Computed values

At the r2SCAN level, GaMoSi [Fdd2] shows a density ρ of 7.52 g/cm3, a decomposition energy (negative if stable) of 74 meV/atom, a cohesive energy (E_coh) of 4.64 eV/atom and a density of states at the Fermi level of 0.51 per eV per atom.
At the HSE06 level, As2Pt2Sr [Pbcn] shows a volume per atom of 22 A^3/atom.
At the r2SCAN level, Br8MgNa6 [Fm-3m] shows an E_f of -1.8 eV/atom.
At the r2SCAN with the gap of HSE06, with independent particles level, AlSb [F-43m] shows a maximum principal index of refraction at λ = 1550 nm of 3.17.
According to r2SCAN, the (010) facet of AlBa3FO4 [Pnma] has a surface energy per unit area of 0.6 J/m².
At the r2SCAN level, AlK6O3 [P-1] shows a bulk modulus K of 7 GPa.
According to r2SCAN+U, orthorhombic Cs2MoO4 has a volume per atom of 23 A^3/atom. In experiments on it, the volume is 23.15 Å³/atom (diffraction).
At the rev-vdW-DF2 level, GeHfTe4 [Cmc2_1] shows a magnetic moment of 0.0 μB per atom.
According to r2SCAN, Al6LiTi [Fm-3m] has a bulk modulus K of 95 GPa.
According to r2SCAN, Li3Mo2N4 [P-6m2] has a volume per atom of 9 A^3/atom.
At the linear response in r2SCAN level, Be5Cu2Ni5Zn2 [P4/mmm] shows an EPC constant λ calculated with r2SCAN of 0.17.
At the r2SCAN level, the (010) facet of AlSiTa [Fdd2] shows a surface energy per unit area of 2.2 J/m².
At the phonons at Γ and the response to a field (r2SCAN) level, Bi2CaMg4Sn [Amm2] shows a static dielectric constant used in AMSET of 22.2 and an effective polar phonon frequency in energy units of 19 meV.
At the HSE06 level, NaGaSi3As2 [R3m] shows a computed direct band gap of 0.31 eV.
At the r2SCAN level, AlF5Mg [C2/c] (remark: without LO-TO splitting) shows a maximum zone-center phonon frequency (no LO-TO splitting) of 762 cm-1.
At the r2SCAN with the coupling to phonons level, O8Sc7 [Fm-3m] (spin-orbit: if heavy) shows a Sommerfeld coefficient γ (r2SCAN, SOC-corrected where applicable) of 16.08 mJ/(mol K²).
According to HSE06, BiO4Sc [P2/c] has a computed direct band gap of 2.82 eV, a density ρ of 7.04 g/cm3 and a decomposition energy (negative if stable) of 54 meV/atom.
According to r2SCAN, N4NbTi3 [Pm-3m] has a volume per atom of 10 A^3/atom.
According to an independent-particle absorption spectrum (r2SCAN+D4, shifted to HSE06's gap), Ge11S14 [Amm2] has a computed offset of the absorption edge above Eg of 0.16 eV, a birefringence Δn at 589 nm of 0.114 and an index of refraction at 589 nm of 2.58.
At the r2SCAN level, Heusler AlFe2V shows a lattice thermal conductivity along the most conductive direction at 300 K (BTE, r2SCAN) of 89.46 W/m·K.
At the Meep, on r2SCAN+U with the gap of HSE06 level, Nb2NiO6 [Pbcn] shows a wire-grid ER (193 nm) of 34.3 dB and a transmittance of the wire-grid polarizer at 193 nm of 24 %.
According to derived from perturbation theory for the dielectric response (r2SCAN), Bi2Pb3Te6 [R-3m] has a refractive index for light polarised along the slowest principal axis of 5.07 and an average Born effective charge of Bi of 6.33 e.
At the r2SCAN level, RuOsIr4Zn2Ga4Ge4 [Pnn2] shows an E_f of -0.3 eV/atom.
According to r2SCAN, F3Mo4Nb3Se14Sr3 [P-6] has a density ρ of 5.57 g/cm3, a decomposition energy (negative if stable) of 67 meV/atom and a cohesive energy (E_coh) of 4.68 eV/atom.
At the HSE06 level, As2SiZn [Pna2_1] shows a computed direct band gap of 1.89 eV. When As2SiZn (chalcopyrite, I-42d) is measured, the smallest direct gap is 2.13 eV (300 K, A transition, pseudodirect material).
According to r2SCAN, Hf3Ni3ScTe8Tl [Cm] has a bulk modulus K of 23 GPa.
At the r2SCAN level, ordered ZrAs0.5P0.5 [P6_3/mmc] shows a magnetic moment of 0.0 μB per atom.
At the r2SCAN level, In2Se3Zn [R3m] shows a magnetic moment of 0.0 μB per atom.
At the r2SCAN level, Hg2Pd5Ti [I4/mmm] shows a density ρ of 12.57 g/cm3, a decomposition energy (negative if stable) of 40 meV/atom, a cohesive energy (E_coh) of 3.67 eV/atom and a density of states at the Fermi level of 0.43 per eV per atom.
At the r2SCAN+U+rVV10, without spin-orbit coupling, at 300 K level, MgNiO3 [R-3] shows a conduction-band density of states effective mass of 18.55 m₀ and a valence-band DOS effective mass of 14.87 m₀.
According to strained cells' stresses (r2SCAN+rVV10), Ag3NbSe4 [P-43m] (temperature: 900, bands: hse06, carriers: electrons, doping: 19) has a longitudinal elastic constant supplied to AMSET of 38 GPa.
According to derived from AMSET without the carriers' screening of phonons (r2SCAN's bands fitted to HSE06's, with spin-orbit coupling), and from the phonons' Boltzmann equation (r2SCAN+rVV10), Na2MgSi [P4/nmm] has a maximum p-type thermoelectric figure of merit at 600 K (κL scaled from 300 K) of 0.8.